With r2SCAN, we obtain for HfTi$_{3}$VN$_{5}$ in Cm, #8 a volume of 9.8 Å³/atom.
Calculations on In$_{5}$AlN$_{6}$ in P3m1, #156 with LDA (VWN) (remark: doubtful: the gap is so narrow that the bands may be crossed or inverted) yield a theoretical smallest direct gap of 0.070 eV.
With PBEsol, we obtain for calcite-type gallium borate (-2.4% biaxial strain in the (0001) plane) a volume of 8.4 Å³/atom. Experimentally, unstrained GaBO3 (R-3c) has a volume of 8.53 Å³/atom (100 K, diffraction).
Calculations on PtPd$_{2}$Ni$_{3}$Si$_{3}$ in Pm, #6 (+2% biaxial strain in the (001) plane, other dimensions held) with optB88-vdW yield a DOS within ~0.2 eV of E$_{F}$ of 0.265 states/eV per atom, an energy relative to the unstrained structure of 11.48 meV atom⁻¹ and a ⟨σ$_{∥}$⟩ (tension positive) of 6.448 GPa.
With PET-OMAD-S (machine-learned potential), we obtain for ordered Al$_{0.4}$Sc$_{0.6}$N in Immm, #71 a Voigt–Reuss–Hill shear modulus of 151.3 GPa and a Hill-averaged Young's modulus of 368.4 GPa.
With optB88-vdW, we obtain for ordered Mg$_{7}$Al$_{0.5}$Ga$_{0.5}$ in P$\bar{6}$m2, #187 (remark: doubtful: it includes the strain energy of another functional's geometry) an E$_{f}$ of -0.01 eV/atom.
With PET-MAD-S 1.6+D3(BJ) (machine-learned potential), we obtain for YSc$_{2}$InN$_{4}$ in R3m, #160 a lowest zone-center optical phonon frequency (negative if imaginary) of 108.7 cm^-1.
Calculations on CdSiCS in P3m1, #156 (-1.5% uniaxial strain along [0001]) with PBE yield a lowest zone-center optical phonon frequency (negative if imaginary) of 79.51 cm^-1.
Calculations on tungsten mononitride in P6$_{3}$mc, #186 (+1% uniaxial strain along [0001]) with PET-OMat-S (machine-learned potential) (remark: doubtful) yield an energy relative to the unstrained structure of 1.798 meV atom⁻¹ and a stress along the uniaxial loading direction (positive for tension) of 5.572 GPa.
With PBEsol, we obtain for Mo$_{4}$CP$_{2}$ in P$\bar{6}$2m, #189 an E$_{f}$ of -0.44 eV/atom.
With LDA, we obtain for TaGe in P6$_{3}$/mmc, #194 a volume of 21.2 Å³/atom.
With PET-OMAD-S (machine-learned potential), we obtain for ZnPbSSe in P3m1, #156 a second-order elastic constant C$_{11}$ of 58.34 GPa, a second-order elastic constant C$_{12}$ of 28.33 GPa, a second-order elastic constant C$_{13}$ of 28.10 GPa, a second-order elastic constant C$_{33}$ of 66.97 GPa and a second-order elastic constant C$_{44}$ of -22.09 GPa.
With PET-OMAD-S (machine-learned potential), we obtain for pyrite-type ruthenium disulphide (-1.5% uniaxial strain along [111]) a volume of 14.4 Å³/atom. As measured, unstrained RuS2 (Pa-3) has a volume of 14.72 Å³/atom (diffraction).
With PBE+D3(BJ), we obtain for Si2N2O in Cmc21 (+1% biaxial strain in the (001) plane) a theoretical smallest direct gap of 5.208 eV.
Calculations on Ag$_{2}$TaNbO$_{6}$ in R3, #146 with PBE yield a theoretical bandgap energy of 2.04 eV.
With HSE06+D3(BJ), we obtain for ordered In$_{0.5}$Al$_{0.5}$N in Cm, #8 (+3% uniaxial strain along [100]) a theoretical smallest direct gap of 2.465 eV. Measurements on In0.5Al0.5N (alloy, wurtzite, P63mc) find an optical gap of 2.56 eV (film, sputtered on sapphire, degenerate n-type 10^20-10^21 cm-3, Burstein-Moss shifted).
With PBE+D3(BJ), we obtain for WPCl in P-6m2 (at 0.5 GPa) a DOS within ~0.2 eV of E$_{F}$ of 0.638 states/eV per atom.
With PBEsol, we obtain for PbGeSSe in Pmn2$_{1}$, #31 (+3% shear strain between [001] and [100]) a theoretical smallest direct gap of 0.426 eV.
Calculations on HfNiSi2 in P4/mmm with WC yield a theoretical bandgap energy of 0.00 eV.
With PW91, we obtain for filled skutterudite LaFe$_{4}$P$_{12}$ (-0.8% uniaxial strain along [111]) a DOS within ~0.4 eV of E$_{F}$ of 0.308 states/eV per atom.
With mBJ, we obtain for ordered Sn$_{0.5}$Si$_{0.5}$O$_{2}$ in I$\bar{4}$m2, #119 a directionally averaged hole effective mass (harmonic mean) of 2.916 m_e.
With HSE06, we obtain for antifluorite Mg2Ge in Fm-3m a theoretical smallest direct gap of 1.832 eV. In experiments on Mg2Ge (Fm-3m), the smallest direct gap is 1.64 eV (antifluorite, E0 transition at k = 0, tentative assignment, electroreflectance).
Calculations on YFe2B2 in I4/mmm with PBE yield a volume of 12.3 Å³/atom.
With r2SCAN, we obtain for an atomically thin sheet of TaMoSe$_{2}$S$_{2}$ (remark: doubtful) a vacuum work function of 5.75 eV.
With SevenNet-l3i5 (machine-learned potential), we obtain for Ba2SrTi3O9 in Cmmm (+0.8% uniaxial strain along [100]) a volume of 12.9 Å³/atom.
With PBEsol+D3(BJ), we obtain for LiCuO in I4/mmm, #139 an average electron effective mass of 0.57 m_e.
Calculations on RuO2 in P42/mnm (at 3 GPa) with PBEsol yield a DOS within ~0.2 eV of E$_{F}$ of 0.560 states/eV per atom.
Calculations on AuCoSn$_{2}$ in P3m1, #156 (+1.5% biaxial strain in the (0001) plane) with r2SCAN yield a volume of 19.8 Å³/atom.
With PBEsol, we obtain for CdMg$_{4}$SSe$_{4}$ in Imm2, #44 a bulk modulus B$_{0}$ of 50 GPa.
Calculations on RhCo in Pm, #6 with r2SCAN (remark: doubtful: it includes the strain energy of another functional's geometry) yield an E$_{f}$ of 0.05 eV/atom.
With PBE, we obtain for HfGe in Fm$\bar{3}$m, #225 a bulk modulus B$_{0}$ of 115 GPa.
With MACE-MPA-0 (machine-learned potential), we obtain for antimony in Im$\bar{3}$m, #229 a bulk modulus B$_{0}$ of 64 GPa. Experimentally, Sb (trigonal, R-3m) has a bulk modulus of 38.7 GPa (single crystal, 298 K, Reuss value from single-crystal elastic constants).